Task: estimate the B3PW91 result for Lu substituting for Ti in half-Heusler TiPtGe (F-43m) (1 in 8).
Answer: computed widest DOS gap near the Fermi level E_F 1.304 eV and computed highest occupied to lowest unoccupied eigenvalue gap 0.000 eV

Measurements on Al0.25Ga0.75N (alloy, amorphous) find an optical gap of 4.1 eV (film, from transmission cutoff near 300 nm, UV-visible transmission).
Task: estimate the DSH result for Si substituting for N (next to 1 Al and 3 Ga) in Ga3AlN4 (Pmm2) (1 in 16) (remark: doubtful).
Answer: computed widest DOS gap near the Fermi level E_F 1.423 eV

Task: estimate the SCAN0 result for breyite (calcium metasilicate) (P-1, No. 2).
Answer: computed widest DOS gap near the Fermi level E_F 7.619 eV and computed highest occupied to lowest unoccupied eigenvalue gap 7.619 eV

Task: estimate the r2SCAN0 result for a neutral Rh-on-Mg antisite in MgZrRhAl (F-43m) (32-atom cell).
Answer: computed widest DOS gap near the Fermi level E_F 0.693 eV and computed highest occupied to lowest unoccupied eigenvalue gap 0.000 eV

Q: What does BLYP give for RbMnI3 (P-1)?
A: The computed widest DOS gap near the Fermi level E_F is 1.916 eV and the computed highest occupied to lowest unoccupied eigenvalue gap is 1.916 eV.

Experimentally, Sr3CaRu2O9 (P21/c) has an ordered moment of 1.77 μB (for Ru, 1.5 K, neutron powder diffraction).
Task: estimate the DFT-HSE06 result for Sr3CaRu2O9 (P21/c, No. 14) (remark: not the ground state).
Answer: computed widest DOS gap near the Fermi level E_F 1.943 eV, computed highest occupied to lowest unoccupied eigenvalue gap 1.943 eV and largest local magnetic moment (spin contribution) 2.128 μB

Q: What does N12-SX give for substitutional Sb on the W site (SbW) in tetragonal calcium tungstate (doped with 12.5% antimony)?
A: The computed widest DOS gap near the Fermi level E_F is 5.331 eV, the computed highest occupied to lowest unoccupied eigenvalue gap is 0.000 eV, the net spin magnetic moment per cell is 1 μB and the largest local magnetic moment (spin contribution) is 0.116 μB.

Q: What does rev-vdW-DF2 give for a sheet of ScOI?
A: The computed widest DOS gap near the Fermi level E_F is 1.956 eV and the computed highest occupied to lowest unoccupied eigenvalue gap is 1.956 eV.

Task: estimate the r2SCAN+rVV10 result for Cd3ZnSe3Te (Pmm2, No. 25).
Answer: computed widest DOS gap near the Fermi level E_F 0.883 eV and computed highest occupied to lowest unoccupied eigenvalue gap 0.883 eV

Task: estimate the DD-RSH-CAM result for a neutral vacancy on the Zr sublattice (VZr) in BaZrWN4 (P21/m, No. 11) (28-atom supercell).
Answer: computed widest DOS gap near the Fermi level E_F 1.812 eV, computed highest occupied to lowest unoccupied eigenvalue gap 1.812 eV, net spin magnetic moment per cell 0.000 μB and largest local magnetic moment (spin contribution) 0.680 μB

Q: What does DFT-PBEsol give for Zr2TiSiO8 (Cmm2, No. 35)?
A: The computed widest DOS gap near the Fermi level E_F is 2.192 eV and the computed highest occupied to lowest unoccupied eigenvalue gap is 2.192 eV.

Experimentally, ZnTe (cubic, F-43m) has a band gap of 2.26 eV (300 K).
Task: estimate the GW (G₀W₀@r2SCAN) result for ZnTe (P6422).
Answer: computed widest DOS gap near the Fermi level E_F 1.316 eV and computed highest occupied to lowest unoccupied eigenvalue gap 1.316 eV

Q: What does TASK give for RaCdSbF (P4/nmm, No. 129)?
A: The computed widest DOS gap near the Fermi level E_F is 0.685 eV and the computed highest occupied to lowest unoccupied eigenvalue gap is 0.685 eV.

Task: estimate the DD-RSH-CAM result for a neutral Cl vacancy in RbMgCl3 (Pm-3m) (40-atom cell).
Answer: computed widest DOS gap near the Fermi level E_F 4.867 eV, computed highest occupied to lowest unoccupied eigenvalue gap 2.228 eV, net spin magnetic moment per cell 1 μB and largest local magnetic moment (spin contribution) 0.062 μB

Q: What does DFT-HSE06 give for substitutional P on the Se site (PSe) (site 2 of 2) in Pb8SSe6Te (Cmmm, No. 65) (1-in-12 replacement)?
A: The computed widest DOS gap near the Fermi level E_F is 0.526 eV and the computed highest occupied to lowest unoccupied eigenvalue gap is 0.000 eV.

Q: What does GW (G₀W₀@PBEsol) give for substitutional Ca on the Ba site (CaBa) in Ba2InTaO6 (barium indium tantalate) (Fm-3m, No. 225) (doped with 12.5% calcium)?
A: The computed widest DOS gap near the Fermi level E_F is 5.870 eV and the computed highest occupied to lowest unoccupied eigenvalue gap is 5.870 eV.